compound	space group	system	functional	remark	result	experiment
SiGe	P3m1	-0.8% biaxial strain in the (0001) plane	PET-OMAD-S (machine-learned potential)	without LO-TO splitting	highest zone-center phonon frequency 484 cm⁻¹	Si0.5Ge0.5 (diamond-type random alloy, Fd-3m): highest zone-centre phonon = 490 cm⁻¹ (film, 300 K, Raman scattering)
ordered Ge₀.₂Si₀.₈	R-3m	-	PET-OMAD-S (machine-learned potential)	-	volume 20 Å³ per atom	-
LiCoOSe	R3m	at 4.5 GPa	PBE+U	-	volume 12 Å³ per atom	-
TiO₂	P6₄22	ε_biax = -1% in the (0001) plane	DFT-LDA	-	energy relative to the unstrained cell 0.798 meV/atom; mean in-plane stress, positive in tension -0.662 GPa	-
InSc₅Al₂N₈	I-4m2	-	PET-OMat-S (machine-learned potential)	-	lowest optical phonon at the zone centre (negative if imaginary) 108.6 cm⁻¹	-
CdCN₂	R-3m	-	DFT (PBEsol)	-	lowest optical phonon at the zone centre (negative if imaginary) 193.8 cm⁻¹	-
VW₂NbS₈	Pmm2	under uniaxial strain of +2% in the [100] direction	PBE+D3(BJ)	-	net magnetic moment 0.1 μB per atom	-
ordered In₀.₅Al₀.₅	R-3m	-	r²SCAN+D3(BJ)	-	density of states within about 0.2 eV of the Fermi level 0.421 states/eV per atom; mean Fermi velocity 14.17 10⁵ m/s	-
cassiterite (SnO₂)	-	-	MACE-MPA-0+D3(BJ) (machine-learned potential)	-	formation energy -1.9 eV per atom	formation enthalpy = -580.7 kJ/mol (tetragonal, 298 K)
W6PtCo	Pm-3	-	EAM (force field)	-	volume 16 Å³ per atom	-
Cu	Fm-3m	-	revPBE	-	elastic constant C44 83.25 GPa	C44 = 75.7 GPa (single crystal, 298 K)
valentinite (Sb₂O₃)	-	ε_biax = -0.5% in the (010) plane	DFT (PBEsol)	-	mean electron effective mass 0.51 electron masses	-
MgLu2S4	Fd-3m	started as Fd-3m	mBJ	-	computed band gap 3.2 eV	-
In₂GaP₃	P3m1	in the In₂GaAs₃ lattice	DFT (PBE)	-	bulk modulus 34 GPa	-
Sc₃CoC₄	Immm	-	r²SCAN+rVV10	-	computed band gap 0.0 eV	band gap = 0 eV (a metal, no gap)
NdLiOS	P4/nmm	-	CHGNet 0.3.0 (machine-learned potential)	-	volume 17 Å³ per atom	-
CuAl₂	P-3m1	in the NiAl₂ lattice	DFT (PBEsol)	-	density of states within about 0.2 eV of the Fermi level 0.237 states/eV per atom; Drude plasma energy (mean over directions) 7.680 eV; Drude plasma energy (in the basal plane) 8.375 eV; Drude plasma energy (along c) 6.056 eV; resistivity times mean free path, ρλ (mean over directions) 9.771 10⁻¹⁶ Ω m²; resistivity times mean free path, ρλ (in the basal plane) 8.626 10⁻¹⁶ Ω m²	-
GeSnSSe	R3m	at 8 GPa	DFT (PBEsol)	-	change in volume -10.88 %	-
Y₂ScInN₄	C2/m	-	DFT (PBEsol)	-	mean electron effective mass 0.37 electron masses	-
Sc₃In₂Al₃N₈	Cm	Cm ordered phase, 50% dissimilar pairs	DFT (PBEsol)	-	energy relative to the C2/m order with 33% unlike pairs 0.353 meV/atom	-
AuSbS2	P3m1	-	DFT (PBEsol)	-	formation energy 0.1 eV per atom	-
ZrF₄	P2/c	-	r²SCAN+D3(BJ)	-	formation energy -4.0 eV per atom	ZrF4 (C2/c): formation enthalpy = -1911 kJ/mol (298 K, fluorine bomb calorimetry)
ScAgOSe	I4₁md	-	MACE-MPA-0+D3(BJ) (machine-learned potential)	-	formation energy -1.5 eV per atom	-
Li₁₃Al₅	P-3m1	-	PET-OMAD-S (machine-learned potential)	-	volume 16 Å³ per atom	-